Simulation summary

compound  space group  case  observed  method  remark  volume [Å³/atom]
Na$_3$ScI$_6$  Fm-3m  -  -  PET-MAD-S 1.6 (machine-learned potential)  -  41.1
Ti$_2$NiZn  P4/mmm  -  -  PBEsol  -  14.0
SnZnSe$_2$  I4/mcm  -  -  PET-OMAD-S (machine-learned potential)  doubtful  20.7
Hf$_2$ZrNb$_2$N$_5$  Immm  -  -  PBEsol  -  11.1
YAl2GaN4  I4/mmm  -  -  r²SCAN  -  10.6
Al4SbP3  P-43m  -1% uniaxial strain along [001]  -  MACE-MPA-0+D3(BJ) (machine-learned potential)  -  21.9
MnFeCo3Ni3  P-4m2  +1% biaxial strain in the (001) plane  -  MEAM (force field)  -  11.4
marcasite FeS2  Pnnm  +1% biaxial strain in the (001) plane  unstrained FeS2 (Pnnm): volume = 13.61 Å³/atom (diffraction)  PBE  -  13.8
GaN  P-6m2  -  GaN (P63mc): volume = 11.52 Å³/atom (diffraction)  PBE+D3(BJ)  -  10.1
Pb$_2$STe  C2/m  -  -  PBEsol  -  29.4
LuScO3  P3m1  -  -  MACE-MPA-0 (machine-learned potential)  -  12.0
HfWTi$_2$O$_8$  Pm  (001) in-plane biaxial strain of -0.5%  -  vdW-DF-C09  -  11.1